Al₃NO₇ (No. 160)
functional: rSCAN
theoretical band-gap energy: 2.91 eV

PbCaCl₄ (No. 12)
functional: DD-RSH-CAM
theoretical band-gap energy: 5.82 eV

Ni₄PtCoMn₄ (No. 83), +2% biaxial strain in the (001) plane
functional: GGA-PBEsol
remark: not the ground state
theoretical band-gap energy: 0.00 eV

C₆H₈N₂O₂ (No. 14), -2% biaxial strain in the (010) plane
functional: r2SCAN0
theoretical band-gap energy: 4.06 eV

In₂N (No. 186)
functional: GGA-PBEsol
theoretical band-gap energy: 0.00 eV

C₁₅H₃₀InN₃O₃S₃ (No. 2), at 1.5 GPa
functional: HSE12
theoretical band-gap energy: 5.26 eV

Fe5GaIn2 (P4/mmm), at 20 GPa
functional: r²SCAN
theoretical band-gap energy: 0.00 eV

ordered PbAgBiSe₁.₅S₁.₅ (No. 6)
functional: M05
theoretical band-gap energy: 2.34 eV

Y3Sc2Al2N7 (I4/mmm)
functional: GGA-PBEsol
remark: doubtful: the gap is so narrow that the bands may be crossed or inverted
theoretical band-gap energy: 0.04 eV

scheelite-type calcium molybdate, at 8 GPa
functional: BLYP
theoretical band-gap energy: 3.41 eV
observed: CaMoO4 (I41/a) at ambient pressure: band gap 3.87 eV (powder, optical band gap)

P₄Se₂S₃ (No. 15), on the lattice of As4Se2S3
functional: r2SCAN+rVV10
theoretical band-gap energy: 0.78 eV

ordered Mg₀.₄Cd₀.₆S₀.₂Se₀.₈ (No. 44)
functional: TASK
theoretical band-gap energy: 2.98 eV

BiNb₂N₆ (No. 12)
functional: GGA-PBEsol
theoretical band-gap energy: 0.00 eV

Mo₅Ti₃ (No. 44)
functional: HSE
theoretical band-gap energy: 0.00 eV

Ni₂WTaHf₂Si₆ (No. 8)
functional: LAK
theoretical band-gap energy: 0.00 eV

Ag₂CaS₂ (No. 164), at 5 GPa
functional: WC+SOC
theoretical band-gap energy: 0.76 eV